Computed values

With HSE06@PBE, we obtain for ordered Ga0.75Al0.25As in Pmm2 a calculated minimum vertical band gap of 1.567 eV. In the lab, Ga0.75Al0.25As (alloy, F-43m) shows a band gap of 1.81 eV (film, 300 K, direct, reflectivity).
With HSE06@PBE, we obtain for corderoite (Cl2Hg3S2) a calculated minimum vertical band gap of 3.004 eV. Experiment gives Cl2Hg3S2 (I213) an optical gap of 3.2 eV.
With GW (G0W0@PBEsol), we obtain for I-AuBr a calculated minimum vertical band gap of 2.367 eV.
With HSE06@PBE, we obtain for AlGa2N3 in P3m1 (3 GPa) a calculated minimum vertical band gap of 3.562 eV. When AlGa2N3 (alloy, P63mc) is measured, the band gap is 4.09 eV (film, photoluminescence peak).
With HSE06@PBE, we obtain for SnGe3S2Se2 in Pm (-1.6% biaxial strain in the (001) plane) a calculated minimum vertical band gap of 1.363 eV.
With HSE06@PBE, we obtain for Ge2SeSnTe2 in P3m1 (strained +1.8% in shear between [0001] and [1-100]) a calculated minimum vertical band gap of 0.412 eV.
With PBE0, we obtain for ordered Sb2S0.5Te2.5 in Pm ([001] axis strained uniaxially by +1.5%) a calculated minimum vertical band gap of 1.113 eV.
Calculations on LaLuO3 in P3m1 with HSE06@PBE yield a calculated minimum vertical band gap of 6.300 eV. Experiment gives LaLuO3 (Pnma) an optical gap of 5.6 eV (at an unstated temperature, on a single crystal).
With DFT-PBE, we obtain for an atomically thin sheet of HfIN (+2% in-plane biaxial strain) a calculated minimum vertical band gap of 2.082 eV.
Calculations on sinoite (N2OSi2) ((010) plane strained biaxially by -3%) with PBE0@PBE yield a calculated minimum vertical band gap of 7.788 eV.
With DFT-PBE, we obtain for ordered Hf0.5Zr0.5O2 in Pc ((001) plane strained biaxially by -3%) a calculated minimum vertical band gap of 4.143 eV.
Calculations on ordered PbS0.5Te0.5 in R-3m with TPSS yield a calculated minimum vertical band gap of 0.551 eV.